Simulation summary

We ran GGA-PBE on trigonal MgHg₂Zn₅Te₈ (space group P3m1, No. 156) (remark: doubtful) and found that its cell parameter along the c axis is 29.47 Å.
We ran GGA-PBEsol on tetragonal IrPtCoAl₃ (space group P4mm, No. 99) (+1.6% axial strain in the [100] direction) and found that its cell parameter along the c axis is 9.399 Å, its density ρ is 11.16 g/cm3, its average nearest-neighbor distance ⟨dNN⟩ is 2.541 Å, its shortest Ir–neighbor distance in the first coordination shell is 2.586 Å, its longest Ir bond length in the first coordination shell is 3.000 Å and its avg. transverse strain εT is -0.632 %.
We ran GGA-PBE on hexagonal MoPdGe (space group P6̄2m, No. 189) ((101̄0) biaxial strain, ε = +3%) and found that its cell parameter along the c axis is 4.051 Å, its density ρ is 9.574 g/cm3, its average nearest-neighbor distance ⟨dNN⟩ is 2.509 Å, its shortest Ge–neighbor distance in the first coordination shell is 2.398 Å, its longest Ge bond length in the first coordination shell is 2.710 Å and its out-of-plane strain ε⊥ for the (101̄0) orientation is -3.054 %.
We ran PBE+D3(BJ) on In3GaSe4 (space group P3m1) (-2% biaxial strain in the (10-10) plane) and found that its cell parameter along the c axis is 16.15 Å, its density ρ is 5.564 g/cm3, its average nearest-neighbor distance ⟨dNN⟩ is 2.602 Å, its shortest Ga–neighbor distance in the first coordination shell is 2.519 Å, its longest Ga bond length in the first coordination shell is 2.612 Å and its out-of-plane strain ε⊥ for the (101̄0) orientation is 1.097 %.
We ran GGA-PBEsol on rhombohedral La₂FeAlO₆ (space group R3̄, No. 148) (+2.4% axial strain in the [11̄00] direction) (remark: doubtful: the cells may be in different spin or electronic states, so their differences needn't come from the stated change) and found that its cell parameter along the c axis is 13.19 Å, its density ρ is 6.586 g/cm3, its average nearest-neighbor distance ⟨dNN⟩ is 2.016 Å, its shortest O–neighbor distance in the first coordination shell is 1.895 Å, its longest O bond length in the first coordination shell is 2.039 Å and its avg. transverse strain εT is 1.040 %.
We ran GGA-PBEsol on rhombohedral Cs₄MgAs₂Cl₁₂ (space group R3̄m, No. 166) ((101̄0) biaxial strain, ε = +1%) and found that its cell parameter along the c axis is 35.88 Å, its density ρ is 3.389 g/cm3, its average nearest-neighbor distance ⟨dNN⟩ is 2.651 Å, its shortest As–neighbor distance in the first coordination shell is 2.323 Å, its longest As bond length in the first coordination shell is 2.323 Å and its out-of-plane strain ε⊥ for the (101̄0) orientation is -0.594 %.
We ran r²SCAN on trigonal Bi₂Se (space group P3̄m1, No. 164) ((101̄0) biaxial strain, ε = +2%) and found that its cell parameter along the c axis is 24.94 Å, its density ρ is 8.496 g/cm3, its average nearest-neighbor distance ⟨dNN⟩ is 3.006 Å, its shortest Se–neighbor distance in the first coordination shell is 2.924 Å, its longest Se bond length in the first coordination shell is 3.404 Å and its out-of-plane strain ε⊥ for the (101̄0) orientation is -1.784 %.
We ran r²SCAN on tetragonal BaZnAsF (space group P4/nmm, No. 129) (-1.6% axial strain in the [100] direction) and found that its cell parameter along the c axis is 9.630 Å, its density ρ is 5.790 g/cm3, its average nearest-neighbor distance ⟨dNN⟩ is 2.590 Å, its shortest F–neighbor distance in the first coordination shell is 2.622 Å, its longest F bond length in the first coordination shell is 2.634 Å and its avg. transverse strain εT is 0.433 %. As measured, unstrained BaZnAsF (P4/nmm) has c = 9.526 Å (powder).